First-principles data

[r2SCAN] (20-21) La3 Rh1 S7 Zn1 surface (P63): surface formation energy = 0.78 J/m²
[G0W0 from r2SCAN] schiavinatoite (NbBO4): fast impact-ionisation onset E_onset (electrons, G0W0) = 8.36 eV, calculated G₀W₀ QP energy gap taken as input to the ionization rates = 4.43 eV, onset of fast hole impact ionization (II) in one-shot GW = 6.1 eV, electron lifetime τ(E_c + 15 eV) from G_0W_0 = 1.90 fs
[r2SCAN, from the Fermi surface] Ru3 Tc1 (P63/mmc): mean free-carrier plasma frequency ω_pl = 6.37 eV
[r2SCAN] Ca1 Fe1 O1 Se1 (Pnma): lowest optical phonon frequency at Γ = 51 cm-1
[isotropic Eliashberg theory in r2SCAN] anti-CdI2-type Ag2F: superconducting critical temperature T_c (isotropic Migdal–Eliashberg, r2SCAN, with any spin–orbit coupling correction) = 0.0 K
[r2SCAN] (210) aragonite-type LaBO3 surface: surface formation energy = 0.84 J/m²
[r2SCAN] Mo1 P1 Zr1 (P-62m): product λ⟨ω²⟩ of EPC constant and mean square phonon frequency in r2SCAN, with any SOC correction = 210 meV², logarithmic average phonon frequency ω_log in r2SCAN, including any spin-orbit correction = 23.8 meV
[r2SCAN+rVV10] NdSCl (P21/c): maximum acousto-optical figure of merit n⁶p²/(ρv³) for longitudinal sound waves = 35.57 10⁻¹⁵ s³/kg, maximum n⁷p²/(ρv) for Brillouin scattering = 857.3 10⁻⁹ m² s/kg, orientation-averaged dn/dp = 17.26 10⁻³ per GPa, largest stress-optical coefficient = 40.9 per TPa
[strained cells' levels (r2SCAN, without spin-orbit coupling)] Cu2 O7 Sr4 (P21/c): deformation potential constant for holes = 1.7 eV
[r2SCAN+rVV10] (11-1) As1 Se4 Te1 surface (C2/m): surface formation energy = 0.28 J/m²
[r2SCANh] Sm1 Te2 Tl1 (R-3m) (remark: without LO-TO splitting): highest phonon wavenumber at q = 0 (without LO–TO splitting) = 141 cm-1
[r2SCAN] Ca1 Pr1 Si3 (Cmcm): enthalpy of formation = -0.55 eV/atom
[r2SCAN] CuHgInTe3 (Cm): cell volume per atom = 32.0 Å³ per atom
[Boltzmann equation in r2SCAN] Bi1 Cd1 O3 (R3): wave-like tunneling fraction of the lattice thermal conductivity at 300 K from the Boltzmann transport equation with r2SCAN = 14.00 %, κ_L anisotropy (max/min) at 300 K from the r²SCAN phonon BTE = 1.36, smallest principal value of the lattice thermal conductivity tensor at 300 K from the Boltzmann transport equation with r²SCAN = 2.27 W m⁻¹ K⁻¹, average relative linewidth ⟨Γ/ω⟩ at 300 K from the r2SCAN phonon Boltzmann equation = 4.80 %, isotropic average of the lattice thermal conductivity at 300 K at the r2SCAN level = 2.81 W m⁻¹ K⁻¹
[r2SCAN+U, quasi-harmonic to first order] Mg1 O5 V2 (Cmcm): orientation-averaged CLTE at 300 K calculated with r²SCAN+U = 4.6 10⁻⁶/K, r²SCAN+U average coefficient of linear thermal expansion between 300 and 1000 K = 6.2 10⁻⁶/K, average Grüneisen parameter at 300 K (r2SCAN+U) = 0.62, r2SCAN+U thermal pressure coefficient at 300 K = 1.47 MPa/K
[r2SCAN] Au1 Na1 Sn1 (Pnma): cell volume per atom = 23.3 Å³ per atom [measured: volume 22.83 Å³/atom (diffraction)]